[DFT-PBE] auricupride (AuCu3), with the lattice vectors of PdCu3: average nearest-neighbor distance ⟨dNN⟩ = 2.632 angstrom, mean Au-site bond distance (CN = 12) = 2.632 angstrom
[revTPSS] In3Al2BN6 in Cm: average volume per atom = 12.2 Å³ per atom
[rigid-ion Morse (force field)] Zn2SnSiO6 in R3, +2.4% biaxial strain in the (0001) plane: average volume per atom = 10.5 Å³ per atom
[DFT-PBEsol] TaNbTe8 in P422: elastic constant C44 = 11.35 GPa
[DFT-PBEsol] WTiO4 in Cmmm, +0.8% uniaxial strain along [010]: lattice constant a = 6.634 angstrom, unit cell dimension b = 6.914 angstrom, lattice parameter c = 2.831 angstrom, volumetric mass density = 7.564 g/cm³, average nearest-neighbor distance ⟨dNN⟩ = 1.976 angstrom, shortest W–neighbor distance in the first coordination shell = 1.957 angstrom
[DFT-PBE] HfS2, sheet: calculated VBM–CBM gap = 1.32 eV
[r2SCAN+rVV10] La2GeI2 in R-3m (remark: doubtful): orientationally averaged effective hole mass (harmonic average) = 0.856 m_e
[DFT (LDA)] Li2VSe2 in P-4m2, spin-polarized, FM: average volume per atom = 19.4 Å³ per atom
[HSEsol] B20 CoSi in P213, -3% (001) biaxial strain: calculated VBM–CBM gap = 0.00 eV
[PBE+D3(BJ)] WSeS in P-6m2, +2.4% (0001) biaxial strain: relative change in the (0001) interplanar spacing = -0.826 %
[LAK] alpha-NaCoO2: average volume per atom = 9.5 Å³ per atom
[DFT-HSE06] HfSnS3Se in P3m1, +2.4% uniaxial strain along [1-100]: calculated VBM–CBM gap = 1.20 eV
[HSE03] WMo3SSe7 in P3m1: calculated minimum vertical band gap = 1.182 eV
[DFT-r2SCAN] Bi2SeTe2, sheet: VBM depth below vacuum = 5.58 eV
[DFT-PBEsol] fluorite-type PtSn2, -0.8% (001) biaxial strain: average volume per atom = 22.2 Å³ per atom; vs measured: unstrained PtSn2 (Fm-3m): volume 22.25 Å³/atom (diffraction)
[PET-OMat-S (machine-learned potential)] cubic double perovskite Cs2NaBiF6: average volume per atom = 20.3 Å³ per atom; vs measured: volume 19.40 Å³/atom (diffraction)
[SCAN] C15 LaIr2 (remark: doubtful: it includes the strain energy of another functional's geometry): formation energy from the elements = -0.79 eV per atom
[DFT-PBEsol] Sc2InGaO6 in R3, -1.5% biaxial strain in the (0001) plane: effective mass of electrons = 0.49 m_e
[DFT-r2SCAN] W2GeSi3 in Pm, under uniaxial strain of +3% in the [001] direction, other dimensions fixed: calculated VBM–CBM gap = 0.00 eV
[PET-OMAD-S (machine-learned potential)] Sc4GaAl3N8 in Pm, uniaxially strained by +1% along [100]: average volume per atom = 10.0 Å³ per atom
[DFT-PBE] InGaAlAs3 in P3m1, -4.5% (0001) biaxial strain: relative change in the (0001) interplanar spacing = 2.218 %
[WC] LiAg2Cd in Fm-3m: average DOS within approximately ±0.2 eV of the Fermi level = 0.300 states/eV per atom, average vF = 11.85 10⁵ m/s
[PET-OMAD-S (machine-learned potential)] wurtzite CuI (remark: without LO-TO splitting): highest-frequency Γ mode without LO–TO splitting = 156 1/cm; vs measured: CuI (F-43m): highest zone-centre phonon 133 cm⁻¹ (single crystal, 80 K, Raman)
[PW91] CdCo3O4 in Pm-3m (remark: not the ground state): average DOS within approximately ±0.2 eV of the Fermi level = 1.555 states/eV per atom, degree of spin polarisation around EF = -82.57 %, largest on-site spin moment = 2.555 Bohr magnetons
[DFT-PBEsol] YSc4GaN6 in P4mm, uniaxially strained by +1% along [001]: average volume per atom = 11.7 Å³ per atom
[PW91] Cu in Fm-3m: bulk modulus B0 = 150 GPa; vs measured: bulk modulus 138 GPa (293 K)
[DFT-r2SCAN] Nb6BC3 in Amm2: average DOS within approximately ±0.2 eV of the Fermi level = 0.398 states/eV per atom
[MACE-MPA-0 (machine-learned potential)] InGaNSb in R3m, +1% biaxial strain in the (0001) plane: average volume per atom = 22.5 Å³ per atom
[GLLB-SC] CuPt-type InGaP2, uniaxially strained by +1% along [0001]: orientationally averaged effective hole mass (harmonic average) = 0.216 m_e
[rigid-ion Morse (force field)] Ba2SrZr2SnO9 in P3m1, at 12 GPa: average volume per atom = 13.5 Å³ per atom
[PET-OMat-S (machine-learned potential)] rutile TiO2, under biaxial strain of +1.5% in the (001) plane, other dimensions fixed: lowest optical phonon frequency at Γ (imaginary shown as negative) = -164.0 1/cm
[DFT-PBE] Fe3Rh3AsP2 in Pm, uniaxially strained by +1.5% along [010]: lattice constant a = 6.050 angstrom, unit cell dimension b = 3.599 angstrom, lattice parameter c = 6.071 angstrom, volumetric mass density = 8.655 g/cm³, average nearest-neighbor distance ⟨dNN⟩ = 2.330 angstrom, shortest As–neighbor distance in the first coordination shell = 2.297 angstrom